Benchmark for KVO(SO4)2 (P212121)

Volume. Experiment gives 13.48 Å³/atom (diffraction). Calculations give 13.72 Å³/atom with r²SCAN.